{"compound": "Lu₂NO", "space_group": "Fd3̄m", "method": "SevenNet-l3i5 (machine-learned potential)", "atomic volume [A^3/atom]": 13.0}
{"compound": "Ga₂Sn₄BiAs (gallium tin bismuth arsenide)", "space_group": "P1", "method": "PBEsol", "atomic volume [A^3/atom]": 31.0}
{"compound": "Sr-Mg-Al compound Sr₂MgAl₃", "space_group": "Cm", "method": "HSE06", "atomic volume [A^3/atom]": 26.9, "observed": "Sr2MgAl3 (P63/mmc): volume = 29.69 Å³/atom (293 K, diffraction)"}
{"compound": "RuAu₂O₂F₄", "space_group": "C2/m", "method": "PBEsol", "atomic volume [A^3/atom]": 15.6}
{"compound": "C₁₆H₄Cl₄N₄", "space_group": "P1̄", "system": "pressure: 0.5 GPa", "method": "CHGNet 0.3.0+D3(BJ) (machine-learned potential)", "atomic volume [A^3/atom]": 11.4, "observed": "C16H4Cl4N4 (P-1) at ambient pressure: volume = 12.89 Å³/atom (296 K, diffraction)"}
{"compound": "FeAu", "space_group": "R-3m", "system": "no spin", "method": "WC", "atomic volume [A^3/atom]": 14.0}
{"compound": "Hg₂STe", "space_group": "R3m", "method": "rev-vdW-DF2", "atomic volume [A^3/atom]": 31.7}
{"compound": "PbCrF₄ (lead chromium fluoride)", "space_group": "C2/m", "method": "optPBE-vdW", "atomic volume [A^3/atom]": 16.2}
{"compound": "BaAs₃ (barium arsenide)", "space_group": "P2₁/c", "method": "PBEsol", "atomic volume [A^3/atom]": 27.7}
{"compound": "Mo-W compound Mo₃W₅", "space_group": "Im3̄m", "method": "PBEsol", "atomic volume [A^3/atom]": 15.6}
{"compound": "Cs₂LiCoC₆N₆", "space_group": "Fm3̄m", "method": "rSCAN", "atomic volume [A^3/atom]": 17.8}
{"compound": "Rh-Co compound Rh₃Co₁₃", "space_group": "Cmm2", "system": "(010)-plane biaxial strain: -1%", "method": "PBEsol", "atomic volume [A^3/atom]": 10.9}
{"compound": "MnFe8Ni3", "space_group": "Pmmm", "system": "at 2.5 GPa", "method": "HSE03", "atomic volume [A^3/atom]": 12.1}
{"compound": "Cd2Hg2STe3", "space_group": "P3m1", "method": "TM", "atomic volume [A^3/atom]": 32.3}
{"compound": "CsRbK₂Sr₄Bi₄", "space_group": "I4mm", "system": "(001)-plane biaxial strain: +0.8%", "method": "PET-OMAD-S+D3(BJ) (machine-learned potential)", "atomic volume [A^3/atom]": 43.2}
{"compound": "Ta-Nb-Co-Cu compound TaNbCo₃Cu", "space_group": "R3m", "method": "HSE06", "remark": "doubtful: a missing or small moment may come from starting with too little spin, or none", "atomic volume [A^3/atom]": 12.6}
{"compound": "C8H6N2O2Te4", "space_group": "P-1", "system": "at 8 GPa", "method": "HSE06+D3(BJ)", "atomic volume [A^3/atom]": 10.9}
{"compound": "SnZnO₂ (tin zinc oxide)", "space_group": "P4mm", "method": "LDA", "atomic volume [A^3/atom]": 15.9}
{"compound": "Cu3VSSe3", "space_group": "R3m", "method": "HSE12s", "atomic volume [A^3/atom]": 22.5}
{"compound": "SiSe2", "space_group": "C2221", "method": "rVV10", "atomic volume [A^3/atom]": 28.7, "observed": "SiSe2 (Ibam): volume = 28.28 Å³/atom (diffraction)"}
{"compound": "Hf₆AlGaN₂ (hafnium aluminum gallium nitride)", "space_group": "Amm2", "system": "uniaxially strained by -0.8% along [001]", "method": "PBEsol", "atomic volume [A^3/atom]": 16.1}
{"compound": "La-Ni-Ga compound La₂NiGa₁₀", "space_group": "I4/mmm", "method": "r²SCAN", "atomic volume [A^3/atom]": 18.9}
{"compound": "BeZnPb₂As₄ (beryllium zinc lead arsenide)", "space_group": "Ama2", "method": "r²SCAN", "atomic volume [A^3/atom]": 25.0}
{"compound": "LiAgCrO₄ (lithium silver chromium oxide)", "space_group": "I4̄", "method": "MACE-MPA-0 (machine-learned potential)", "atomic volume [A^3/atom]": 15.6}